First-principles data

With an optimally tuned hybrid, we obtain for rutile MgF2 a computed band gap of 13.46 eV. As measured, it has a band gap of 12.4 eV (reflectance).

Calculations on Mo3C2H (P63/mmc) with r²SCAN yield a computed band gap of 0.00 eV.

Calculations on Si2O3Se (Ima2) with HSE yield a computed band gap of 5.20 eV.

Calculations on yttrium indium tungsten nitride (YInW2N6) (P21/c) with r²SCAN yield a computed band gap of 2.40 eV.

Calculations on Ni2MoO6 (Pbcn) with r2SCAN+U yield a computed band gap of 0.67 eV.

Calculations on gallium molybdenum oxide (GaMoO4) (I41/a) with HSE yield a computed band gap of 2.11 eV.

Calculations on RhSbTeO6 (P21) with r2SCAN+rVV10 yield a computed band gap of 0.65 eV.

Calculations on Sr4Y4Mn2Fe2GaZr3O24 (Cc) with r²SCAN yield a computed band gap of 1.05 eV.

With r²SCAN, we obtain for gallium titanium nitride (GaTiN) (Cmce) a computed band gap of 0.00 eV.

Calculations on strontium tin selenide (SrSnSe2) (P4/mmm) with HSE yield a computed band gap of 0.28 eV.

With r2SCAN+U, we obtain for copper cobalt oxide (Cu3Co4O7) (P3m1) a computed band gap of 1.39 eV.

Calculations on cesium iron oxide (CsFeO2) (I-42d) with HSE yield a computed band gap of 4.82 eV.

With r²SCAN, we obtain for CuWO3 (P4mm) a computed band gap of 0.00 eV.

With HSE, we obtain for Th3SbAs3 (P-4) a computed band gap of 0.27 eV.

With r²SCAN, we obtain for NaPd2Al (P4/mmm) a computed band gap of 0.00 eV.

Calculations on Zn3O2S (P21) with r2SCAN+rVV10 yield a computed band gap of 1.37 eV.

Calculations on CaGe2Bi2 (Pbcm) with r²SCAN yield a computed band gap of 0.00 eV.

With HSE, we obtain for barium iron sulfide (BaFe2S4) (I422) a computed band gap of 2.44 eV.

With HSE, we obtain for Ba2MgMoO6 (Fm-3m) a computed band gap of 3.45 eV. In the lab, it shows a band gap of 2.7 eV (powder, diffuse reflectance).

Calculations on ZnTeO3 (R-3) with r2SCAN+rVV10 yield a computed band gap of 3.21 eV.

Calculations on Y6O6Te2ClF (R3m) with HSE yield a computed band gap of 1.22 eV.

With HSE, we obtain for wolframite-type MgMoO4 a computed band gap of 3.95 eV. In the lab, MgMoO4 (C2/m) shows a band gap of 4.97 eV (single crystal, optical absorption edge).

Calculations on ruthenium vanadium oxide (RuV2O6) (P21) with r2SCAN+U yield a computed band gap of 0.21 eV.

Calculations on Ga2TeSe2 (I41md) with G0W0 with spin-orbit coupling yield a computed band gap of 2.80 eV.

With HSE, we obtain for molybdenum oxide (Mo3O5) (P-1) a computed band gap of 1.16 eV.

Calculations on the Ti-Mn-Fe compound Ti2MnFe3 (R-3m) with r²SCAN yield a computed band gap of 0.00 eV.

With GW (G0W0@HSE06), we obtain for Na3CdOF3 (P4/mmm) a computed band gap of 3.37 eV.

With HSE, we obtain for the Cs-Hg-Bi compound CsHgBi (P21/m) a computed band gap of 0.99 eV.

Calculations on platinum aluminum oxide (PtAlO2) (R-3m) with r²SCAN yield a computed band gap of 0.00 eV.

With r²SCAN, we obtain for NiAu4S3 (C2/c) a computed band gap of 0.33 eV.

Calculations on scandium indium hafnium sulfide (ScInHfS5) (P63mc) with r2SCAN+rVV10 yield a computed band gap of 1.59 eV.

Calculations on Zn4O2NF (I-4) with HSE yield a computed band gap of 2.13 eV.